Calculated properties

Experimentally, RbBr (Fm-3m) has a volume of 40.65 Å³/atom (diffraction). r2SCAN gives rubidium bromide (P63/mmc, No. 194) a cell volume per atom of 41.5 Å3/atom.
PBEsol gives InAgTiZr (P4mm, No. 99) a cell volume per atom of 18.8 Å3/atom.
optPBE-vdW gives K3RbSe2 (P-4m2, No. 115) a cell volume per atom of 39.8 Å3/atom.
HSE06 gives zinc-blende cobalt mononitride (external pressure of 6 GPa) a cell volume per atom of 9.0 Å3/atom.
r²SCAN+SOC gives RuTiHf2N4 (P2/m, No. 10) a cell volume per atom of 10.7 Å3/atom.
HSE06 gives AlCdLiS3 (Cm, No. 8) a cell volume per atom of 21.5 Å3/atom.
r2SCAN predicts that CuHf4GeC2 (P-6m2, No. 187) has a cell volume per atom of 15.6 Å3/atom.
MACE-MPA-0 (machine-learned potential) predicts that germanium diarsenide (Pa-3, No. 205) has a cell volume per atom of 21.6 Å3/atom.
TM predicts that Ti2CoAl3 (R-3m) has a cell volume per atom of 14.5 Å3/atom.
Experimentally, MgP4 (P21/c) has a volume of 19.46 Å³/atom (diffraction). PBEsol gives magnesium tetraphosphide (P21/c, No. 14) a cell volume per atom of 19.3 Å3/atom.
MACE-MPA-0 (machine-learned potential) predicts that Nb4B2SnTe (P-6m2, No. 187) has a cell volume per atom of 16.4 Å3/atom.
PET-OMat-S (machine-learned potential) predicts that NbBiBa2O6 (R-3, No. 148) (biaxial ε_∥ = -2%, (0001) plane) has a cell volume per atom of 16.1 Å3/atom.